PBEsol run on 21R-SiC, -0.8% biaxial strain in the (0001) plane finished: strain perpendicular to the (0001) plane = 0.172 %
PET-OMAD-S (machine-learned potential) run on Hg3SSeTe (Imm2) (remark: without LO-TO splitting) finished: highest phonon wavenumber at q = 0 (without LO–TO splitting) = 218 cm⁻¹
PBE+U run on MnCd2GeO5 (P4/nmm, No. 129) finished: volume per atom = 13.8 Å3/atom
EAM (force field) run on FeNi5 (P-3m1), -2.4% uniaxial strain along [0001] finished: energy relative to the unstrained structure = 5.972 meV per atom, tension-positive uniaxial stress = -7.289 GPa
CHGNet 0.3.0 (machine-learned potential) run on α-PbCsBr3, +2.4% uniaxial strain along [110] finished: volume per atom = 43.9 Å3/atom [experiment: unstrained PbCsBr3 (Pm-3m): volume = 40.45 Å³/atom (diffraction)]
SevenNet-0+D3(BJ) (machine-learned potential) run on ordered GaTe0.5Se0.5 (P-6m2, No. 187), -0.8% uniaxial strain along [11-20] finished: energy relative to the unstrained structure = 0.259 meV per atom, tension-positive uniaxial stress = -0.386 GPa
PBE run on Na3TaSe4 (I-43m) (remark: doubtful) finished: static dielectric constant ε0 = 15.1
mBJ run on ordered GaP0.5As0.5 (Pmn2_1, No. 31), -2% biaxial strain in the (001) plane finished: orientationally averaged effective hole mass (harmonic average) = 0.252 m₀